First-principles data

* NbRhSi in F4̄3m: WC volume 17 Å³ per atom; vs experimental value: NbRhSi (Pnma): volume 14.48 Å³/atom (diffraction)
* As₂Hg₃In₃PSe₃ in Cm: N12 volume 28 Å³ per atom
* pseudobrookite-type Al₂O₅Ti, +1.2% uniaxial deformation along [010]: GGA-PBEsol volume 10 Å³ per atom
* Sn6SiO8 in F-43m, at 5 GPa: MACE-MPA-0 (machine-learned potential) volume 17 Å³ per atom; vs experimental value: Sn6SiO8 (P63mc) at ambient pressure: volume 18.77 Å³/atom (diffraction)
* GeIn₂SnTe₄ in P2/m: HSE volume 30 Å³ per atom
* B2 NiAl in Pm-3m, +2% uniaxial strain along [110]: revTPSS volume 12 Å³ per atom; vs experimental value: unstrained NiAl (Pm-3m): volume 11.96 Å³/atom (diffraction)
* MgTe in F4̄3m, +2.4% uniaxial deformation along [001]: PET-OMat-S (machine-learned potential) volume 35 Å³ per atom; vs experimental value: unstrained MgTe (P63mc): volume 33.00 Å³/atom (diffraction)
* Ge₆SiSn in P3m1, at a pressure of 1 GPa: r²SCAN volume 24 Å³ per atom
* Ge₂MgPdSr in I4̄m2: BLYP volume 23 Å³ per atom
* SiGe in Pmma: GGA-PBEsol volume 21 Å³ per atom
* Mo₄Nb₃Ta in Pmmm, +0.8% uniaxial deformation along [010]: GGA-PBEsol volume 16 Å³ per atom
* Al₆HfZn₃Zr₂ in C2/m: GGA-PBEsol volume 16 Å³ per atom
* cubic FeO₃Sr: GGA-PBEsol volume 11 Å³ per atom
* In7P2As2Sb3 in R3m: PET-OMat-S (machine-learned potential) volume 32 Å³ per atom
* La₂O₇Ti₂ in C2/m: r²SCAN volume 17 Å³ per atom; vs experimental value: La2O7Ti2 (P21): volume 12.65 Å³/atom (diffraction)
* TiO2 in Pmmn: AM05 (remark: doubtful: it relaxed to a cell whose proportions differ from the given one's by over 8%) volume 13 Å³ per atom; vs experimental value: TiO2 (P42/mnm): volume 10.38 Å³/atom (diffraction)
* scheelite LuO₄V, biaxially strained by -0.5% in the (110) plane: PET-MAD-S 1.6 (machine-learned potential) volume 11 Å³ per atom; vs experimental value: unstrained LuO4V (I41/amd): volume 12.80 Å³/atom (298 K, diffraction)
* Cu₃PtRh₂ in P3m1: mBEEF volume 13 Å³ per atom
* Ge3Si2C in I-4m2, at 10 GPa: r²SCAN volume 17 Å³ per atom
* Cu₂In₂S₃Te in C2: PET-MAD-S 1.6+D3(BJ) (machine-learned potential) volume 23 Å³ per atom
* LaRuSn in P4/nmm: r²SCAN volume 25 Å³ per atom
* Pt₅TeY in P4/mmm: HISS volume 18 Å³ per atom
* N₄Ta₃Ti in P6̄m2: r2SCAN-L volume 11 Å³ per atom
* Co5Si in Amm2: HSE (remark: doubtful: this method may have relaxed the cell to another structure than the given one) volume 11 Å³ per atom